| Crystal | Symmetry | Case | expt. | Method | Result |
|---|---|---|---|---|---|
| monoclinic CoHf4Pd11 | C2/m, No. 12 | - | - | r2SCAN meta-GGA | mean atomic volume 15.6 Å³/atom |
| trigonal As2MnZn2 | P-3m1, No. 164 | - | - | r2SCAN meta-GGA | G 32 GPa; modulus of elasticity 84 GPa |
| Ga2TeSe2 | I41md | - | volume 28.26 Å³/atom (diffraction) | r2SCAN+rVV10 | mean atomic volume 28.3 Å³/atom |
| LiFeP2O7 | P1 | - | - | r2SCAN+U | ΔE_f -2.20 eV atom⁻¹ |
| rhombohedral BeMoN4WZn | R3m, No. 160 | - | - | r2SCAN meta-GGA | G 152 GPa; modulus of elasticity 387 GPa |
| orthorhombic BGeO5Sc | P212121, No. 19 | - | - | r2SCAN meta-GGA | mean atomic volume 9.2 Å³/atom |
| CrO2 | Pmmn | - | CrO2 (rutile, P42/mnm): saturation moment per atom 0.69 μB | r2SCAN+rVV10 | net spin moment 0.67 μB/atom |
| tetragonal CsFeTe2 | I-4m2, No. 119 | (001) slab | - | r2SCAN+rVV10 | surface energy 0.39 J m⁻² |